Computed values

Formula; Space group; System; Method; Calculated smallest direct gap [eV]; measured
SrGaSnH; P3m1; -; HSE06@PBE; 1.255; -
SrAlSiH; P3m1; -; DFT-LDA; 1.340; -
K2Se; Fm-3m; on the lattice of K2S; HSE06@PBE; 3.579; -
zinc-blende GaP; -; -; DFT (PBEsol); 1.819; smallest direct gap 2.76 eV (300 K)
rhombohedral LaAlO3; -; at 8 GPa; HSE06@PBE; 5.824; LaAlO3 (perovskite, R-3c) at ambient pressure: band gap 5.6 eV
KLaS2; R-3m; at 3 GPa; HSE06@PBE; 3.687; -
NaInSe2; R-3m; on the lattice of NaInS2; DFT-LDA; 1.221; -
half-Heusler TiNiSn; -; at 5 GPa; GW (G0W0@PBE); 1.681; -
Mg3NF3; Pm-3m; +2.4% biaxial strain in the (111) plane; GLLB-SC; 6.667; -
GaBPSb; P3m1; -1.5% uniaxial strain along [0001]; DFT (PBE); 0.668; -
wurtzite SiC; -; at 6 GPa; r2SCAN meta-GGA; 4.545; SiC (3C, F-43m) at ambient pressure: smallest direct gap 6.0 eV (298 K)
HfSiC2; P3m1; -; HSE06@PBE; 2.110; -
zinc-blende ZnSe; -; -; r2SCAN meta-GGA; 1.867; band gap 2.8 eV (0 K)
rhombohedral Al4C3; -; +2.25% uniaxial strain along [0001], other dimensions held; mBJ; 2.715; -
rutile GeO2; P42/mnm; -; GW (G0W0@PBE); 3.613; band gap 4.68 eV (rutile, 10 K, optical absorption)
SiO2; Cc; at 6 GPa; HSE06@PBE; 7.969; SiO2 (P42/mnm) at ambient pressure: optical gap 8.75 eV (single crystal, 290 K, optical absorption threshold)
KTaO3; Pm-3m; -1.2% biaxial strain in the (001) plane; r2SCAN meta-GGA; 3.260; unstrained KTaO3 (Pm-3m): smallest direct gap 4.15 eV (295 K, spectroscopic ellipsometry)
cubic RbZnF3; -; -; r2SCAN meta-GGA; 6.171; -
CdZnS2; P3m1; -; HSE06 hybrid DFT; 2.584; -
wurtzite BN; -; -; revTPSS; 8.466; BN (hexagonal (h-BN), P63/mmc): smallest direct gap 6.4 eV (film, 300 K, photocurrent spectroscopy)
SrMg2Sb2; P-3m1; on the lattice of CaMg2Sb2; r2SCAN meta-GGA; 1.936; -
CaAgTeF; P4/nmm; -; HSE06@PBE; 2.308; -
rock-salt ScN; Fm-3m; +2% uniaxial strain along [001]; r2SCAN meta-GGA; 1.273; unstrained ScN (rock-salt, Fm-3m): smallest direct gap 2.1 eV
MgCaO2; R-3m; -; PBE0@PBE; 6.888; -